Crystal; Symmetry; System; Theory; Remark; Result; observed
Al7P2As5; R3m; -; GGA-PBE; -; "theoretical widest gap in the density of states around EF 1.406 eV; theoretical energy gap between occupied and unoccupied states 1.406 eV"; -
LiAlCo4Se8; F-43m; neutral lithium-on-cobalt antisite, 28-atom supercell; r²SCAN; -; "theoretical widest gap in the density of states around EF 0.277 eV; theoretical energy gap between occupied and unoccupied states 0.000 eV"; -
willemite-II Si3N4; I-43d; Sb substituting for Si, 8.33% Sb; RPBE; doubtful: the moment doesn't fit the electron count, so bands are partly filled on this k-mesh; "theoretical widest gap in the density of states around EF 1.480 eV; theoretical energy gap between occupied and unoccupied states 0.000 eV"; undoped Si3N4 (amorphous): band gap 5.0 eV (approximate value)
Mo4S2Se3Te3; P3m1; -; HSE; -; "theoretical widest gap in the density of states around EF 0.229 eV; theoretical energy gap between occupied and unoccupied states 0.229 eV"; -
Zr2GeSiO8; Cmm2; -; HSE06@PBE; -; "theoretical widest gap in the density of states around EF 4.322 eV; theoretical energy gap between occupied and unoccupied states 4.322 eV"; -
alpha-Ga4GeO8; C2/m; neutral O vacancy (next to 1 Ga and 2 Ge), 26-atom cell; PBE+D3; -; "theoretical widest gap in the density of states around EF 2.416 eV; theoretical energy gap between occupied and unoccupied states 2.416 eV"; -
Mg2Zn2SSe3; P3m1; Al substituting for Zn (next to 4 Se), 12.5% Al; r²SCAN; doubtful: the moment doesn't fit the electron count, so bands are partly filled on this k-mesh; "theoretical widest gap in the density of states around EF 2.326 eV; theoretical energy gap between occupied and unoccupied states 0.000 eV"; -
Ba2H3NO6; P-62m; K substituting for Ba, 1 in 4; GGA-PBEsol; -; "theoretical widest gap in the density of states around EF 2.863 eV; theoretical energy gap between occupied and unoccupied states 0.000 eV"; -
In2GaAlO6; R3; -; revPBE; -; "theoretical widest gap in the density of states around EF 2.021 eV; theoretical energy gap between occupied and unoccupied states 2.021 eV"; -
InGa3S4; P3m1; chlorine substitutional on sulfur (site 1 of 4), 6.25% Cl doping; BLYP+D3(BJ); -; "theoretical widest gap in the density of states around EF 0.908 eV; theoretical energy gap between occupied and unoccupied states 0.000 eV"; -
MgZnSe2; R-3m; neutral Mg-on-Zn antisite, 28-atom cell; PBE0@PBE; -; "theoretical widest gap in the density of states around EF 2.035 eV; theoretical energy gap between occupied and unoccupied states 2.035 eV"; -
Hf3SnO8; P-43m; neutral oxygen vacancy (3-fold site), 24-atom supercell; HSE06@PBE; -; "theoretical widest gap in the density of states around EF 3.358 eV; theoretical energy gap between occupied and unoccupied states 3.358 eV"; -
Zn2SeTe; P3m1; neutral Se interstitial, 36-atom cell; PBE0; -; "theoretical widest gap in the density of states around EF 2.386 eV; theoretical energy gap between occupied and unoccupied states 2.386 eV"; undoped ZnSe0.5Te0.5 (alloy, F-43m): band gap 2.12 eV
Ga4P3As; Amm2; -; r2SCAN+D3(BJ)-ATM; -; "theoretical widest gap in the density of states around EF 1.651 eV; theoretical energy gap between occupied and unoccupied states 1.651 eV"; GaP0.75As0.25 (alloy, F-43m): band gap 2.12 eV (300 K, indirect, single-crystal epitaxial film, optical measurement)
Mo4S7Se; P3m1; -; HSE; -; "theoretical widest gap in the density of states around EF 1.107 eV; theoretical energy gap between occupied and unoccupied states 1.107 eV"; -
Cd3SeTe2; Cm; -; HSE; -; "theoretical widest gap in the density of states around EF 1.321 eV; theoretical energy gap between occupied and unoccupied states 1.321 eV"; -
GeSi5N8; Pm; neutral Ge-on-Si antisite (site 2 of 5), 28-atom cell; HSE06@PBE; -; "theoretical widest gap in the density of states around EF 5.422 eV; theoretical energy gap between occupied and unoccupied states 5.422 eV"; -
Li2PbGeS4; I-42m; aluminum substitutional on germanium, 1 of 4 replaced; GGA-PBEsol; -; "theoretical widest gap in the density of states around EF 2.072 eV; theoretical energy gap between occupied and unoccupied states 0.000 eV"; undoped Li2PbGeS4 (I-42m): band gap 2.41 eV
cesium hydrogen sulfate (CsHSO4); P21/c; phosphorus substitutional on oxygen (site 3 of 4), 1 of 16 replaced; HSE06@PBE; -; "theoretical widest gap in the density of states around EF 2.780 eV; theoretical energy gap between occupied and unoccupied states 1.740 eV; total magnetic moment per cell 1 Bohr magnetons; highest spin magnetic moment among all atomic sites 0.302 Bohr magnetons"; -
bismuth indate (BiInO3); R32; neutral oxygen self-interstitial, 30-atom supercell; HSEsol; -; "theoretical widest gap in the density of states around EF 1.554 eV; theoretical energy gap between occupied and unoccupied states 0.203 eV"; -
In2GaP2As; P3m1; Te substituting for P (next to 3 Ga and 1 In), 12.5% Te; rSCAN; doubtful; theoretical widest gap in the density of states around EF 0.384 eV; -
SnSi5Ge6; Pmm2; neutral Sn-on-Ge antisite (site 4 of 4), 24-atom cell; GGA-PBE; -; "theoretical widest gap in the density of states around EF 0.256 eV; theoretical energy gap between occupied and unoccupied states 0.256 eV"; -
stishovite (SiO2); P42/mnm; P substituting for O, 1 in 16; HSE06@PBE; -; "theoretical widest gap in the density of states around EF 2.238 eV; theoretical energy gap between occupied and unoccupied states 2.238 eV; total magnetic moment per cell 1 Bohr magnetons; highest spin magnetic moment among all atomic sites 0.347 Bohr magnetons"; undoped SiO2 (P42/mnm): optical gap 8.75 eV (single crystal, 290 K, optical absorption threshold)
ScZnInO4; R3m; neutral oxygen self-interstitial, 28-atom supercell; GGA-PBE; -; "theoretical widest gap in the density of states around EF 1.432 eV; theoretical energy gap between occupied and unoccupied states 1.432 eV"; -